Relaxed structures from a DFT study of Cr on C's site in Si2CN4 (Aea2)

They can include metastable forms and reference structures, such as a clean host or a free molecule. Learned potentials proposed many of the starting structures, and made any amorphous part.

A periodic cell (C11CrN48Si24, charge -4, net moment 2 μB), relaxed in HSE06 with forces of up to 0.12 eV/Å left:
84
Lattice="10.9346 0 0 5.4673 -6.963 -7.2743 5.4673 6.963 -7.2743" pbc="T T T"
Cr 12.17 -0.031 -14.271
C 16.427 -0.04 -14.326
C 13.367 0.023 -12.538
N 19.281 -1.183 -11.857
N 13.804 -1.076 -11.943
C 19.147 0.011 -11.884
N 13.552 1.193 -11.939
N 18.985 1.201 -11.841
Si 13.135 -4.139 -9.722
Si 10.395 -2.843 -9.713
Si 15.834 -2.788 -9.715
Si 11.427 2.828 -9.724
Si 16.917 2.832 -9.697
Si 14.18 4.116 -9.708
Si 7.646 -4.232 -9.642
Si 8.675 4.321 -9.628
N 10.815 -1.207 -9.508
C 10.96 -0.016 -9.518
C 16.348 0.021 -9.488
N 11.09 1.175 -9.457
N 16.638 1.18 -9.491
N 16.083 -1.141 -9.413
N 17.08 -3.657 -8.959
N 8.889 -3.157 -8.965
N 7.477 3.205 -8.955
N 11.624 -3.797 -8.94
N 14.331 -3.186 -8.942
N 12.927 3.204 -8.94
N 15.65 3.698 -8.942
N 10.21 3.761 -8.947
Si 11.475 -4.178 -7.265
Si 5.964 -4.089 -7.267
Si 8.755 -2.798 -7.293
Si 14.173 -2.805 -7.273
Si 7.631 2.817 -7.29
Si 13.108 2.842 -7.269
Si 10.349 4.119 -7.281
Si 15.926 4.133 -7.248
N 13.637 -1.195 -7.085
N 8.669 -1.124 -7.056
C 8.373 0.034 -7.121
C 13.57 0.002 -7.092
N 8.122 1.199 -7.144
N 13.484 1.197 -7.053
N 11.17 -5.821 -7.033
N 10.801 5.738 -7.02
N 5.622 -5.624 -6.894
N 5.657 5.55 -6.932
N 12.98 -3.795 -6.505
N 7.466 -3.555 -6.521
N 10.247 -3.238 -6.519
N 15.683 -3.015 -6.524
N 6.086 2.912 -6.539
N 11.587 3.167 -6.514
N 8.853 3.755 -6.529
N 14.337 3.772 -6.522
Si 7.639 -4.204 -4.914
Si 8.657 4.306 -4.879
Si 13.147 -4.118 -4.814
Si 4.904 -2.787 -4.832
Si 10.368 -2.84 -4.848
Si 5.998 2.789 -4.84
Si 11.425 2.846 -4.821
Si 14.178 4.128 -4.849
N 5.314 -1.163 -4.564
N 10.771 -1.192 -4.642
C 10.909 0.001 -4.633
N 11.032 1.195 -4.602
C 5.48 0.016 -4.484
N 5.681 1.192 -4.361
N 6.13 -3.752 -4.103
N 11.609 -3.774 -4.101
N 8.854 -3.167 -4.111
N 3.384 -3.109 -4.065
N 7.496 3.223 -4.103
N 12.95 3.175 -4.084
N 4.756 3.75 -4.106
N 10.195 3.826 -4.116
N 8.37 -1.192 -2.176
C 8.217 -0.004 -2.209
N 8.046 1.185 -2.216
N 2.555 1.172 -2.087
N 2.957 -1.083 -2.008
C 2.394 0.002 -1.497

A periodic cell (C11CrN48Si24, charge -1, net moment 3 μB), relaxed in HSE06 with forces of up to 0.36 eV/Å left:
84
Lattice="10.9346 0 0 5.4673 -6.963 -7.2743 5.4673 6.963 -7.2743" pbc="T T T"
C 16.384 0.011 -14.337
Cr 10.635 -0.089 -13.554
N 19.471 -1.178 -12.03
C 19.103 -0.04 -11.911
C 13.69 0.052 -11.894
N 13.531 1.241 -11.909
N 13.857 -1.136 -11.817
N 18.786 1.109 -11.787
Si 13.164 -4.154 -9.706
Si 7.673 -4.122 -9.7
Si 10.432 -2.842 -9.733
Si 15.869 -2.817 -9.703
Si 11.436 2.84 -9.732
Si 16.93 2.805 -9.715
Si 8.696 4.144 -9.716
Si 14.2 4.126 -9.691
N 10.802 -1.195 -9.552
C 10.932 0 -9.566
N 16.191 -1.184 -9.462
C 16.421 -0.011 -9.495
N 11.059 1.194 -9.542
N 16.654 1.159 -9.481
N 17.113 -3.726 -8.952
N 8.921 -3.174 -8.963
N 12.94 3.187 -8.967
N 15.666 3.655 -8.956
N 10.211 3.782 -8.955
N 11.651 -3.782 -8.95
N 14.366 -3.187 -8.946
N 7.492 3.189 -8.949
Si 11.488 -4.145 -7.275
Si 8.774 -2.791 -7.291
Si 14.178 -2.791 -7.277
Si 7.694 2.793 -7.283
Si 13.107 2.804 -7.299
Si 15.949 4 -7.269
Si 10.375 4.157 -7.284
Si 5.963 -4.004 -7.243
N 8.445 -1.155 -7.059
N 13.536 -1.237 -7.076
C 8.38 0.039 -7.12
C 13.485 -0.038 -7.105
N 8.348 1.236 -7.14
N 13.397 1.155 -7.088
N 11.061 -5.762 -7.031
N 5.726 5.446 -7.036
N 10.767 5.786 -7.047
N 5.388 -5.433 -6.691
N 15.731 -2.867 -6.557
N 13.02 -3.854 -6.53
N 7.525 -3.679 -6.54
N 10.28 -3.163 -6.532
N 6.147 2.849 -6.54
N 11.606 3.204 -6.529
N 14.375 3.67 -6.541
N 8.857 3.837 -6.526
Si 13.119 -4.195 -4.85
Si 7.656 -4.092 -4.885
Si 4.9 -2.774 -4.85
Si 10.404 -2.8 -4.852
Si 11.461 2.846 -4.852
Si 14.244 4.094 -4.894
Si 8.722 4.196 -4.851
Si 6.042 2.73 -4.84
N 10.767 -1.163 -4.606
C 10.948 0.022 -4.615
N 11.13 1.207 -4.58
N 5.131 -1.164 -4.394
C 5.459 -0.015 -4.41
N 5.784 1.136 -4.344
N 11.616 -3.772 -4.111
N 6.158 -3.706 -4.112
N 3.418 -3.259 -4.103
N 8.886 -3.148 -4.107
N 7.528 3.21 -4.1
N 12.971 3.238 -4.102
N 4.796 3.699 -4.118
N 10.238 3.804 -4.11
N 2.859 -1.181 -2.248
C 2.705 0.008 -2.239
C 8.245 -0.009 -2.183
N 2.57 1.202 -2.212
N 8.082 1.18 -2.198
N 8.397 -1.198 -2.122

A periodic cell (C11CrN48Si24, charge -1, net moment 3 μB), relaxed in DD-RSH-CAM with forces of up to 0.19 eV/Å left:
84
Lattice="10.9346 0 0 5.4673 -6.963 -7.2743 5.4673 6.963 -7.2743" pbc="T T T"
C 16.384 0.012 -14.36
Cr 10.339 -0.013 -13.28
C 19.462 0.171 -12.204
N 19.705 -1.08 -12.134
N 13.867 -1.145 -11.879
C 13.69 0.037 -11.905
N 13.508 1.214 -11.879
N 18.695 1.072 -11.789
Si 13.165 -4.163 -9.687
Si 7.684 -4.117 -9.69
Si 10.435 -2.833 -9.709
Si 15.889 -2.844 -9.673
Si 11.437 2.84 -9.717
Si 16.939 2.773 -9.716
Si 8.7 4.144 -9.707
Si 14.193 4.114 -9.691
C 10.931 0.003 -9.555
N 11.071 1.188 -9.56
N 10.795 -1.183 -9.526
N 16.222 -1.206 -9.464
C 16.432 -0.034 -9.491
N 16.633 1.137 -9.46
N 15.665 3.625 -8.951
N 11.662 -3.764 -8.933
N 17.122 -3.769 -8.911
N 8.936 -3.196 -8.933
N 14.385 -3.224 -8.925
N 7.486 3.2 -8.932
N 12.932 3.198 -8.939
N 10.207 3.768 -8.935
Si 11.49 -4.147 -7.264
Si 8.785 -2.793 -7.271
Si 14.189 -2.821 -7.264
Si 7.695 2.808 -7.273
Si 13.073 2.779 -7.277
Si 15.843 3.935 -7.274
Si 10.381 4.163 -7.271
Si 5.996 -4.077 -7.2
N 11.069 -5.771 -7.075
N 13.671 -1.224 -7.102
N 8.499 -1.144 -7.092
C 8.329 0.031 -7.105
C 13.502 -0.049 -7.126
N 13.304 1.123 -7.116
N 8.181 1.211 -7.078
N 10.756 5.794 -7.065
N 16.056 5.551 -6.97
N 5.572 -5.542 -6.593
N 13.003 -3.827 -6.511
N 7.539 -3.664 -6.505
N 10.283 -3.177 -6.507
N 15.722 -2.991 -6.529
N 6.175 3.036 -6.518
N 11.597 3.214 -6.505
N 14.348 3.593 -6.493
N 8.876 3.812 -6.507
Si 7.661 -4.111 -4.861
Si 14.251 4.186 -4.876
Si 13.126 -4.235 -4.835
Si 4.902 -2.789 -4.835
Si 10.415 -2.796 -4.833
Si 6.031 2.775 -4.828
Si 11.483 2.858 -4.828
Si 8.734 4.175 -4.832
N 10.735 -1.141 -4.618
C 10.968 0.029 -4.627
N 11.203 1.199 -4.599
N 5.143 -1.154 -4.466
C 5.455 -0.008 -4.528
N 5.766 1.14 -4.53
N 6.173 -3.69 -4.085
N 11.633 -3.746 -4.087
N 3.422 -3.259 -4.084
N 8.903 -3.182 -4.091
N 7.522 3.213 -4.077
N 12.969 3.315 -4.069
N 4.789 3.706 -4.085
N 10.231 3.765 -4.076
C 2.726 0.009 -2.267
N 2.594 1.195 -2.278
N 2.868 -1.177 -2.232
N 8.406 -1.201 -2.191
C 8.224 -0.024 -2.218
N 8.032 1.154 -2.212

A periodic cell (C11CrN48Si24, charge -2, net moment 2 μB), relaxed in DD-RSH-CAM with forces of up to 0.12 eV/Å left:
84
Lattice="10.9346 0 0 5.4673 -6.963 -7.2743 5.4673 6.963 -7.2743" pbc="T T T"
C 16.375 0.012 -14.363
Cr 10.294 -0.05 -13.343
C 19.512 0.177 -12.283
N 19.683 -1.102 -12.125
N 13.889 -1.131 -11.854
C 13.689 0.047 -11.899
N 13.502 1.222 -11.88
N 18.687 1.034 -11.802
Si 7.673 -4.113 -9.688
Si 13.161 -4.149 -9.682
Si 10.422 -2.837 -9.712
Si 15.887 -2.833 -9.668
Si 11.427 2.841 -9.711
Si 16.916 2.788 -9.697
Si 8.685 4.139 -9.708
Si 14.186 4.117 -9.679
C 10.926 0.001 -9.558
N 11.078 1.185 -9.551
N 10.786 -1.184 -9.531
N 16.216 -1.193 -9.472
C 16.416 -0.019 -9.48
N 16.593 1.154 -9.422
N 11.657 -3.758 -8.926
N 17.119 -3.748 -8.908
N 8.931 -3.199 -8.925
N 14.38 -3.212 -8.917
N 7.472 3.206 -8.923
N 12.92 3.203 -8.931
N 15.653 3.656 -8.936
N 10.191 3.761 -8.927
Si 11.481 -4.141 -7.258
Si 8.774 -2.785 -7.266
Si 7.674 2.82 -7.262
Si 13.083 2.79 -7.267
Si 15.869 4.002 -7.251
Si 10.373 4.16 -7.265
Si 5.974 -4.095 -7.19
Si 14.18 -2.82 -7.248
N 11.046 -5.769 -7.087
N 13.641 -1.224 -7.089
N 8.498 -1.13 -7.1
C 8.347 0.048 -7.113
C 13.487 -0.046 -7.121
N 13.301 1.127 -7.121
N 8.223 1.231 -7.086
N 10.754 5.793 -7.068
N 5.448 5.524 -6.973
N 5.58 -5.544 -6.618
N 12.99 -3.827 -6.504
N 7.525 -3.634 -6.499
N 10.271 -3.176 -6.498
N 15.715 -2.964 -6.524
N 6.151 2.978 -6.506
N 11.594 3.215 -6.502
N 14.352 3.599 -6.498
N 8.866 3.82 -6.498
Si 7.64 -4.104 -4.867
Si 14.25 4.206 -4.883
Si 13.12 -4.285 -4.826
Si 4.881 -2.794 -4.831
Si 10.407 -2.807 -4.82
Si 6.026 2.759 -4.821
Si 11.48 2.859 -4.823
Si 8.727 4.185 -4.824
N 10.732 -1.147 -4.608
C 10.956 0.025 -4.62
N 11.179 1.197 -4.6
C 5.456 -0.019 -4.493
N 5.814 1.117 -4.478
N 5.101 -1.153 -4.447
N 11.621 -3.761 -4.077
N 6.161 -3.68 -4.075
N 3.407 -3.273 -4.079
N 8.887 -3.179 -4.083
N 7.515 3.224 -4.069
N 12.97 3.293 -4.073
N 4.781 3.677 -4.076
N 10.226 3.767 -4.07
C 2.713 0.009 -2.258
N 2.576 1.194 -2.261
N 2.875 -1.174 -2.243
N 8.384 -1.192 -2.177
C 8.219 -0.012 -2.209
N 8.04 1.168 -2.212

A periodic cell (C11CrN48Si24, charge -4, net moment 2 μB), relaxed in DD-RSH-CAM:
84
Lattice="10.9346 0 0 5.4673 -6.963 -7.2743 5.4673 6.963 -7.2743" pbc="T T T"
C 16.386 0.035 -14.347
Cr 20.66 0.05 -14.288
C 19.442 -0.014 -12.531
N 19.277 -1.186 -11.953
N 18.987 1.083 -11.964
N 13.861 -1.166 -11.874
C 13.665 0.012 -11.91
N 13.499 1.194 -11.884
Si 7.683 -4.102 -9.692
Si 10.443 -2.825 -9.711
Si 15.885 -2.813 -9.685
Si 11.47 2.849 -9.705
Si 16.965 2.794 -9.702
Si 8.728 4.15 -9.71
Si 13.203 -4.296 -9.622
Si 14.222 4.236 -9.634
N 10.769 -1.164 -9.484
N 16.144 -1.155 -9.523
C 10.92 0.018 -9.542
C 16.459 -0.01 -9.508
N 11.087 1.199 -9.538
N 16.749 1.139 -9.43
N 11.669 -3.745 -8.931
N 17.157 -3.657 -8.924
N 8.95 -3.212 -8.922
N 14.397 -3.191 -8.932
N 7.521 3.22 -8.923
N 12.959 3.196 -8.943
N 15.702 3.625 -8.939
N 10.23 3.78 -8.926
Si 11.515 -4.121 -7.273
Si 8.766 -2.829 -7.258
Si 14.228 -2.804 -7.272
Si 7.696 2.814 -7.263
Si 13.103 2.799 -7.283
Si 15.889 4.06 -7.251
Si 10.394 4.176 -7.259
Si 5.945 -4.103 -7.235
N 8.438 -1.173 -7.068
N 13.753 -1.185 -7.112
C 8.318 0.012 -7.111
C 13.492 -0.03 -7.134
N 13.19 1.119 -7.123
N 8.216 1.198 -7.114
N 10.703 5.824 -7.065
N 11.089 -5.752 -7.041
N 5.331 -5.538 -6.95
N 5.266 5.59 -6.901
N 7.523 -3.719 -6.5
N 13.005 -3.746 -6.515
N 10.274 -3.19 -6.496
N 15.76 -2.922 -6.515
N 6.193 3.022 -6.506
N 11.621 3.247 -6.5
N 14.392 3.53 -6.496
N 8.896 3.79 -6.491
Si 13.209 -4.297 -4.866
Si 14.232 4.204 -4.901
Si 7.685 -4.108 -4.84
Si 4.928 -2.775 -4.825
Si 10.441 -2.839 -4.813
Si 6.039 2.793 -4.819
Si 11.495 2.844 -4.832
Si 8.725 4.14 -4.808
N 10.822 -1.181 -4.627
C 10.964 0.003 -4.645
N 11.122 1.187 -4.649
C 5.465 -0.004 -4.491
N 5.688 1.159 -4.55
N 5.211 -1.164 -4.393
N 11.676 -3.802 -4.097
N 6.18 -3.717 -4.088
N 3.441 -3.228 -4.083
N 8.926 -3.18 -4.068
N 13 3.193 -4.09
N 4.798 3.73 -4.082
N 10.249 3.767 -4.082
N 7.542 3.16 -4.047
N 2.911 -1.161 -2.235
C 2.715 0.017 -2.222
N 2.537 1.195 -2.192
N 8.408 -1.155 -2.119
N 7.999 1.103 -2.043
C 8.556 0.016 -1.548

A periodic cell (C11CrN48Si24, charge -4), relaxed in DD-RSH-CAM with forces of up to 0.11 eV/Å left:
84
Lattice="10.9346 0 0 5.4673 -6.963 -7.2743 5.4673 6.963 -7.2743" pbc="T T T"
Cr 12.055 -0.04 -14.304
C 16.42 -0.03 -14.339
C 13.321 0.018 -12.608
N 13.769 -1.083 -12.015
N 13.518 1.179 -11.99
N 19.304 -1.179 -11.891
C 19.145 0.004 -11.909
N 18.964 1.185 -11.872
Si 13.145 -4.141 -9.706
Si 10.403 -2.836 -9.698
Si 15.836 -2.783 -9.71
Si 11.425 2.835 -9.71
Si 16.928 2.821 -9.687
Si 14.186 4.11 -9.693
Si 7.654 -4.241 -9.628
Si 8.664 4.329 -9.611
N 10.785 -1.188 -9.521
C 10.956 -0.007 -9.529
C 16.342 0.021 -9.516
N 11.108 1.175 -9.473
N 16.65 1.168 -9.52
N 16.059 -1.129 -9.448
N 11.642 -3.774 -8.923
N 17.101 -3.61 -8.943
N 8.91 -3.18 -8.944
N 14.351 -3.209 -8.917
N 7.475 3.2 -8.932
N 12.92 3.224 -8.922
N 15.648 3.661 -8.926
N 10.201 3.758 -8.932
Si 11.477 -4.174 -7.256
Si 5.999 -4.014 -7.261
Si 8.772 -2.794 -7.282
Si 14.175 -2.804 -7.258
Si 7.646 2.805 -7.275
Si 13.107 2.841 -7.259
Si 10.355 4.127 -7.272
Si 15.924 4.075 -7.244
N 11.186 -5.821 -7.05
N 13.676 -1.184 -7.098
N 8.684 -1.119 -7.08
C 8.37 0.026 -7.131
C 13.567 0.002 -7.105
N 8.091 1.176 -7.147
N 13.441 1.186 -7.074
N 5.699 -5.577 -6.964
N 5.636 5.527 -7.025
N 10.777 5.759 -7.038
N 12.975 -3.779 -6.486
N 7.481 -3.523 -6.49
N 10.252 -3.244 -6.496
N 15.677 -3.027 -6.498
N 6.114 2.933 -6.504
N 11.605 3.2 -6.493
N 8.875 3.725 -6.514
N 14.354 3.731 -6.495
Si 7.65 -4.211 -4.895
Si 8.65 4.311 -4.876
Si 13.153 -4.119 -4.801
Si 4.903 -2.783 -4.81
Si 10.378 -2.835 -4.831
Si 6.008 2.785 -4.812
Si 11.428 2.85 -4.811
Si 14.182 4.119 -4.831
N 5.278 -1.152 -4.562
N 10.746 -1.178 -4.649
C 10.909 0.006 -4.644
N 11.054 1.19 -4.627
C 5.469 0.015 -4.486
N 5.694 1.18 -4.376
N 11.625 -3.758 -4.081
N 6.139 -3.733 -4.084
N 8.876 -3.191 -4.087
N 7.499 3.225 -4.079
N 12.946 3.189 -4.064
N 4.759 3.743 -4.087
N 10.19 3.814 -4.101
N 3.395 -3.132 -4.042
N 8.402 -1.186 -2.195
C 8.226 -0.007 -2.218
N 8.033 1.171 -2.222
N 2.527 1.163 -2.09
N 2.927 -1.085 -2.003
C 2.36 -0.001 -1.483

A periodic cell (C11CrN48Si24, charge -4, net moment 2 μB), relaxed in DD-RSH-CAM with forces of up to 0.10 eV/Å left:
84
Lattice="10.9346 0 0 5.4673 -6.963 -7.2743 5.4673 6.963 -7.2743" pbc="T T T"
Cr 12.138 -0.047 -14.289
C 16.417 -0.024 -14.344
C 13.358 0.015 -12.535
N 13.804 -1.084 -11.965
N 13.528 1.185 -11.954
N 19.304 -1.18 -11.893
C 19.144 0.003 -11.913
N 18.954 1.182 -11.87
Si 13.143 -4.143 -9.705
Si 10.401 -2.837 -9.703
Si 15.842 -2.788 -9.704
Si 11.429 2.834 -9.712
Si 16.919 2.822 -9.687
Si 14.187 4.112 -9.697
Si 7.65 -4.226 -9.632
Si 8.669 4.309 -9.618
N 10.782 -1.188 -9.526
C 10.948 -0.007 -9.535
C 16.35 0.018 -9.511
N 11.098 1.175 -9.481
N 16.661 1.165 -9.513
N 16.063 -1.131 -9.447
N 11.64 -3.768 -8.922
N 17.103 -3.618 -8.939
N 8.911 -3.183 -8.941
N 14.35 -3.207 -8.923
N 7.471 3.203 -8.936
N 12.922 3.223 -8.922
N 15.643 3.662 -8.926
N 10.205 3.754 -8.932
Si 11.48 -4.167 -7.255
Si 5.984 -4.058 -7.251
Si 8.767 -2.792 -7.28
Si 14.182 -2.804 -7.261
Si 7.643 2.813 -7.277
Si 13.101 2.839 -7.258
Si 10.351 4.132 -7.274
Si 15.925 4.107 -7.239
N 11.176 -5.815 -7.056
N 13.673 -1.186 -7.105
N 8.668 -1.115 -7.098
C 8.372 0.036 -7.133
C 13.556 -0.002 -7.112
N 8.115 1.191 -7.135
N 13.417 1.18 -7.079
N 5.598 5.545 -6.963
N 10.769 5.765 -7.043
N 5.665 -5.587 -6.901
N 12.978 -3.775 -6.49
N 7.48 -3.53 -6.497
N 10.254 -3.234 -6.502
N 15.683 -3.017 -6.503
N 6.113 2.931 -6.513
N 11.594 3.204 -6.497
N 8.866 3.747 -6.514
N 14.349 3.722 -6.5
Si 7.642 -4.203 -4.903
Si 8.659 4.298 -4.867
Si 13.148 -4.126 -4.808
Si 4.902 -2.787 -4.816
Si 10.374 -2.835 -4.832
Si 6.005 2.786 -4.824
Si 11.432 2.849 -4.814
Si 14.184 4.121 -4.842
N 5.271 -1.155 -4.551
N 10.742 -1.178 -4.647
C 10.909 0.005 -4.647
N 11.06 1.189 -4.634
C 5.469 0.012 -4.492
N 5.699 1.177 -4.395
N 11.623 -3.755 -4.082
N 6.142 -3.73 -4.085
N 8.871 -3.19 -4.092
N 7.495 3.229 -4.08
N 12.946 3.194 -4.065
N 4.755 3.734 -4.088
N 10.191 3.804 -4.098
N 3.396 -3.145 -4.044
N 8.397 -1.185 -2.2
C 8.22 -0.007 -2.22
N 8.023 1.171 -2.224
N 2.531 1.165 -2.119
N 2.939 -1.09 -2.037
C 2.382 -0.003 -1.541

A periodic cell (C11CrN48Si24, charge -1, net moment 3 μB), relaxed in DD-RSH-CAM with forces of up to 0.20 eV/Å left:
84
Lattice="10.9346 0 0 5.4673 -6.963 -7.2743 5.4673 6.963 -7.2743" pbc="T T T"
C 16.39 0.005 -14.364
Cr 10.503 -0.075 -13.446
N 19.584 -1.134 -12.125
C 19.138 -0.024 -11.966
N 13.904 -1.128 -11.869
C 13.691 0.046 -11.916
N 13.488 1.22 -11.903
N 18.787 1.103 -11.833
Si 13.168 -4.152 -9.695
Si 7.672 -4.118 -9.685
Si 10.434 -2.838 -9.717
Si 15.877 -2.823 -9.691
Si 11.438 2.846 -9.721
Si 16.925 2.803 -9.7
Si 8.697 4.15 -9.7
Si 14.2 4.124 -9.685
N 10.761 -1.177 -9.566
C 10.928 0.005 -9.575
N 11.088 1.187 -9.565
N 16.194 -1.18 -9.497
C 16.423 -0.014 -9.519
N 16.66 1.15 -9.507
N 11.665 -3.757 -8.93
N 17.124 -3.711 -8.925
N 8.938 -3.204 -8.941
N 14.381 -3.205 -8.929
N 7.484 3.203 -8.936
N 12.929 3.212 -8.944
N 15.66 3.643 -8.938
N 10.201 3.764 -8.936
Si 11.489 -4.148 -7.267
Si 8.78 -2.794 -7.279
Si 14.189 -2.793 -7.27
Si 7.685 2.796 -7.273
Si 13.089 2.796 -7.287
Si 15.924 3.998 -7.252
Si 10.373 4.153 -7.272
Si 5.976 -4.026 -7.216
N 11.105 -5.781 -7.07
N 13.611 -1.219 -7.101
N 8.514 -1.145 -7.104
C 8.376 0.035 -7.135
C 13.482 -0.037 -7.133
N 13.316 1.138 -7.131
N 8.27 1.218 -7.133
N 10.747 5.79 -7.066
N 5.6 5.458 -6.97
N 5.471 -5.459 -6.667
N 13.008 -3.821 -6.511
N 7.528 -3.646 -6.509
N 10.274 -3.193 -6.509
N 15.723 -2.908 -6.535
N 6.153 2.888 -6.521
N 11.605 3.222 -6.509
N 14.369 3.608 -6.518
N 8.867 3.808 -6.509
Si 7.649 -4.102 -4.87
Si 14.253 4.092 -4.894
Si 13.116 -4.174 -4.84
Si 4.904 -2.774 -4.838
Si 10.4 -2.801 -4.837
Si 6.038 2.742 -4.83
Si 11.469 2.846 -4.84
Si 8.726 4.188 -4.841
N 10.741 -1.152 -4.63
C 10.958 0.02 -4.636
N 11.181 1.192 -4.61
N 5.139 -1.156 -4.421
C 5.456 -0.012 -4.448
N 5.77 1.135 -4.401
N 6.163 -3.688 -4.09
N 11.629 -3.75 -4.089
N 3.42 -3.262 -4.084
N 8.895 -3.178 -4.09
N 7.519 3.226 -4.081
N 12.965 3.285 -4.078
N 4.789 3.694 -4.095
N 10.23 3.768 -4.089
C 2.707 0.01 -2.256
N 2.547 1.193 -2.256
N 2.888 -1.169 -2.247
N 8.414 -1.186 -2.181
C 8.237 -0.008 -2.214
N 8.049 1.171 -2.211

A periodic cell (C11CrN48Si24, charge +2), relaxed in HSE06 with forces of up to 0.21 eV/Å left:
84
Lattice="10.9346 0 0 5.4673 -6.963 -7.2743 5.4673 6.963 -7.2743" pbc="T T T"
C 16.362 0.036 -14.298
N 19.802 -0.928 -12.694
C 19.328 0.147 -12.228
N 13.817 -1.146 -11.855
N 18.917 1.188 -11.881
C 13.716 0.049 -11.805
N 13.618 1.247 -11.698
Si 7.69 -4.097 -9.73
Si 13.089 -4.096 -9.688
Si 15.868 -2.874 -9.677
Si 10.381 -2.753 -9.673
Si 16.988 2.724 -9.722
Si 11.448 2.884 -9.676
Si 8.706 4.183 -9.675
Si 14.265 4.184 -9.611
C 16.472 -0.091 -9.466
N 16.743 1.075 -9.53
N 16.221 -1.258 -9.361
N 10.684 -1.109 -9.45
C 10.919 0.07 -9.435
N 11.143 1.247 -9.383
N 17.083 -3.879 -8.943
N 11.602 -3.726 -8.921
N 14.367 -3.277 -8.912
N 8.878 -3.162 -8.918
N 7.525 3.158 -8.927
N 12.951 3.339 -8.925
N 15.723 3.588 -8.941
N 10.227 3.843 -8.934
Si 5.934 -4.243 -7.273
Si 14.192 -2.832 -7.258
Si 7.749 2.724 -7.263
Si 13.097 2.792 -7.296
Si 15.94 3.822 -7.281
Si 10.385 4.187 -7.258
N 15.97 -5.896 -7.164
Si 11.413 -4.107 -7.243
Si 8.659 -2.874 -7.236
N 13.409 1.148 -7.182
N 5.573 5.534 -7.167
C 13.643 -0.025 -7.122
N 8.214 1.115 -7.064
Cr 15.315 6.557 -7.134
N 11.088 -5.744 -7.027
N 13.873 -1.199 -7.03
C 8.2 -0.084 -7.016
N 10.736 5.813 -6.969
N 8.187 -1.283 -6.918
N 7.471 -3.947 -6.505
N 12.947 -3.766 -6.508
N 15.694 -3.25 -6.501
N 10.189 -3.163 -6.472
N 6.204 2.951 -6.485
N 11.632 3.237 -6.519
N 14.412 3.634 -6.538
N 8.882 3.781 -6.504
Si 14.282 4.21 -4.938
Si 7.676 -4.131 -4.781
Si 13.097 -4.053 -4.837
Si 4.933 -2.817 -4.841
Si 10.383 -2.718 -4.818
Si 5.999 2.769 -4.782
Si 11.493 2.914 -4.843
Si 8.719 4.181 -4.838
N 5.29 -1.181 -4.633
N 10.805 -1.097 -4.589
C 11.05 0.082 -4.601
N 11.308 1.254 -4.555
C 5.444 0.001 -4.536
N 5.6 1.185 -4.378
N 6.144 -3.773 -4.08
N 11.595 -3.745 -4.089
N 3.417 -3.178 -4.08
N 7.507 3.2 -4.073
N 12.977 3.475 -4.089
N 4.798 3.85 -4.101
N 10.224 3.789 -4.084
N 8.842 -3.005 -4.044
N 2.638 1.234 -2.387
C 2.739 0.041 -2.307
N 2.842 -1.151 -2.198
N 7.927 1.127 -2.245
C 8.364 0.075 -1.974
N 8.885 -1.013 -1.576

A periodic cell (C11CrN48Si24, charge +1, net moment 1 μB), relaxed in HSE06 with forces of up to 0.21 eV/Å left:
84
Lattice="10.9346 0 0 5.4673 -6.963 -7.2743 5.4673 6.963 -7.2743" pbc="T T T"
C 16.358 0.033 -14.304
N 19.693 -0.986 -12.621
C 19.264 0.099 -12.185
N 18.905 1.179 -11.866
N 13.82 -1.146 -11.841
C 13.701 0.049 -11.819
N 13.591 1.246 -11.736
Si 7.682 -4.093 -9.723
Si 13.104 -4.128 -9.686
Si 15.864 -2.868 -9.676
Si 10.391 -2.768 -9.684
Si 16.976 2.735 -9.719
Si 11.445 2.876 -9.686
Si 8.701 4.178 -9.677
Si 14.253 4.191 -9.611
N 10.699 -1.123 -9.454
C 16.463 -0.081 -9.476
C 10.916 0.059 -9.452
N 16.751 1.08 -9.531
N 16.193 -1.243 -9.378
N 11.123 1.239 -9.41
N 17.094 -3.832 -8.944
N 11.612 -3.736 -8.926
N 14.364 -3.27 -8.915
N 8.89 -3.168 -8.924
N 7.517 3.164 -8.925
N 12.943 3.314 -8.933
N 15.705 3.576 -8.943
N 10.222 3.831 -8.936
Si 5.923 -4.222 -7.269
Si 14.193 -2.832 -7.259
Si 7.741 2.73 -7.262
Si 13.102 2.799 -7.296
Si 15.95 3.838 -7.28
Si 10.378 4.182 -7.26
N 16.082 -5.786 -7.155
Si 11.426 -4.112 -7.249
Si 8.671 -2.869 -7.243
N 13.384 1.147 -7.166
N 13.79 -1.211 -7.052
C 13.594 -0.031 -7.127
N 8.26 1.135 -7.08
N 5.598 5.474 -7.133
Cr 15.416 6.626 -7.131
N 11.083 -5.747 -7.027
C 8.243 -0.065 -7.038
N 10.722 5.811 -6.982
N 8.235 -1.262 -6.948
N 7.472 -3.9 -6.507
N 12.96 -3.788 -6.511
N 10.202 -3.164 -6.48
N 15.71 -3.156 -6.506
N 6.197 2.904 -6.488
N 11.627 3.238 -6.52
N 14.417 3.613 -6.533
N 8.873 3.79 -6.501
Si 14.265 4.209 -4.94
Si 7.673 -4.116 -4.796
Si 13.104 -4.088 -4.838
Si 4.923 -2.804 -4.836
Si 10.385 -2.733 -4.82
Si 5.997 2.766 -4.786
Si 11.488 2.909 -4.843
Si 8.713 4.181 -4.833
N 10.807 -1.109 -4.596
C 11.032 0.072 -4.606
N 11.268 1.249 -4.564
N 5.27 -1.177 -4.545
C 5.437 0.005 -4.482
N 5.606 1.188 -4.348
N 6.14 -3.767 -4.087
N 11.598 -3.752 -4.092
N 3.409 -3.183 -4.079
N 7.508 3.192 -4.074
N 12.971 3.443 -4.087
N 4.794 3.84 -4.106
N 10.223 3.794 -4.086
N 8.846 -3.017 -4.049
N 2.613 1.231 -2.355
C 2.728 0.038 -2.291
N 2.85 -1.153 -2.202
N 7.929 1.121 -2.238
C 8.329 0.033 -2.009
N 8.807 -1.066 -1.649
